Cs3RbSe2 (space group No. 122); SevenNet-0+D3(BJ) (machine-learned potential); transverse speed of sound in a polycrystal 1.135 km/s; elastic Debye temperature 104.7 K
shandite-type Rh3Pb2S2, under biaxial strain of -1.6% in the (0001) plane; rVV10+SOC; density of states within about 0.2 eV of the Fermi level 0.505 states/eV per atom
FeCo2Ni9 (space group P4/mmm), at 8 GPa; PBEsol+SOC; density of states within about 0.4 eV of the Fermi level 1.224 states/eV per atom; largest spin moment on one atom 2.712 μB; largest orbital moment on one atom, in size 0.097 μB
B19 VPt (space group No. 51), at 10 GPa; mBEEF; volume 13 Å³ per atom [experiment: VPt (P4/mmm) at ambient pressure: volume 14.08 Å³/atom (diffraction)]
HfCuSi (space group P63/mmc); HSE06 hybrid DFT; bulk modulus 152 GPa
Mo4Rh8Co3Ni (space group No. 8), +2% biaxial (010) strain at constant perpendicular cell length; DFT (PBEsol); mean distance to the nearest neighbour 2.613 Å; shortest distance from Mo to its first shell of neighbours 2.593 Å; longest distance from Mo to its first shell of neighbours 2.811 Å
Mg2MnWO6 (space group No. 14), spin-paired calculation; r2SCAN meta-GGA; lattice constant a 5.044 Å; lattice constant b 5.250 Å; lattice constant c 8.892 Å; density 6.507 g/cm³; mean distance to the nearest neighbour 1.956 Å
scandium bismuthide (space group No. 166), in the AmBi lattice; DFT-LDA; density of states within about 0.4 eV of the Fermi level 0.279 states/eV per atom
Ge2Bi2S5 (space group No. 164), under biaxial strain of +2.4% in the (0001) plane; r2SCANh; theoretical band gap 0.8 eV
trirutile Ta2VO6, +3% biaxial (001) strain at constant perpendicular cell length; HSE06 hybrid DFT (remark: not the ground state); net magnetic moment 0.3 μB per atom
Sc5Bi (space group No. 65); HSE06 hybrid DFT; density of states within about 0.2 eV of the Fermi level 1.079 states/eV per atom
Zr2WAl2 (space group No. 127); HSE12s; density of states within about 0.2 eV of the Fermi level 0.473 states/eV per atom
Ru4Pd4Ni (space group No. 139), +2% strain applied along the [001] axis; DFT (PBEsol); density of states within about 0.2 eV of the Fermi level 1.449 states/eV per atom; energy relative to the unstrained cell 4.353 meV/atom; uniaxial stress, positive in tension 5.243 GPa
NbSn4S8Se2 (space group No. 156); mBEEF (remark: doubtful: it includes the strain energy of another functional's geometry); formation energy -0.5 eV per atom
Re2S2SeTe, freestanding sheet; r2SCAN+rVV10; density of states within about 0.2 eV of the Fermi level 0.320 states/eV per atom
Cs2TlCl5 (space group No. 107), +1.5% strain along [110], no Poisson relaxation; HLE16; hole mass (harmonic mean over directions) 3.671 m_e
WNi2Zn3 (space group P4/mmm); r2SCAN+rVV10; density of states within about 0.2 eV of the Fermi level 0.420 states/eV per atom
LiSc2BiO6 (space group No. 146); DFT (PBEsol); theoretical smallest direct gap 2.284 eV
NbNi2Al8 (space group No. 71), under biaxial strain of +3% in the (100) plane; r2SCAN meta-GGA (remark: doubtful: the average over energy may be far from the value at the Fermi level itself, and can even change the other way); density of states within about 0.4 eV of the Fermi level 0.296 states/eV per atom
Cs2SnPbSe6 (space group No. 1), +2% biaxial (001) strain at constant perpendicular cell length; HSE06 hybrid DFT (remark: doubtful: it relaxed to a cell whose proportions differ from the given one's by over 8%); theoretical band gap 1.4 eV
Ta6FeBi2 (space group P-62m), on the lattice of Ta6FeSb2; TM; density of states within about 0.2 eV of the Fermi level 0.599 states/eV per atom
ScTi2Cr3 (space group P4/mmm); SevenNet-l3i5 (machine-learned potential) (remark: not the ground state; without LO-TO splitting); highest zone-center phonon frequency 246 cm⁻¹
WPt5Pd2 (space group No. 69); r2SCAN-L; density of states within about 0.2 eV of the Fermi level 0.846 states/eV per atom
zincblende cadmium sulfide (space group No. 216), +3% strain applied along the [110] axis; mBJ; hole mass (harmonic mean over directions) 0.609 m_e [experiment: unstrained CdS (P63mc): hole mass 0.8 m_e (300 K)]
half-Heusler TiPtGe (space group F-43m), +2.4% biaxial strain in the (110) plane; HSE06 hybrid DFT; volume 18 Å³ per atom
In4AlPAs4 (space group No. 8); SevenNet-l3i5+D3(BJ) (machine-learned potential); volume 27 Å³ per atom
Zn5SnSe4Te2 (space group Pmm2); DFT (PBEsol); density of states within about 0.4 eV of the Fermi level 0.335 states/eV per atom
FeCuGa2 (space group No. 123); DFT (PBEsol); density of states within about 0.2 eV of the Fermi level 0.565 states/eV per atom; mean Fermi velocity 4.131 10⁵ m/s; spin polarisation near the Fermi level -37.32 %; largest spin moment on one atom 1.537 μB
CoPtCu6 (space group No. 187); PET-OMat-S (machine-learned potential); lowest optical phonon at the zone centre (negative if imaginary) 90.79 cm⁻¹
C12H9NOS2 (space group P21/c), at 2 GPa; DFT-LDA (remark: doubtful: the cell isn't fully relaxed); volume 9 Å³ per atom [experiment: C12H9NOS2 (P21/c) at ambient pressure: volume 11.04 Å³/atom (100 K, diffraction)]
TaRh (space group No. 51); DFT (PBEsol); elastic Debye temperature 315.5 K
SrSc2HfO6 (space group No. 123); MACE-MPA-0 (machine-learned potential); volume 13 Å³ per atom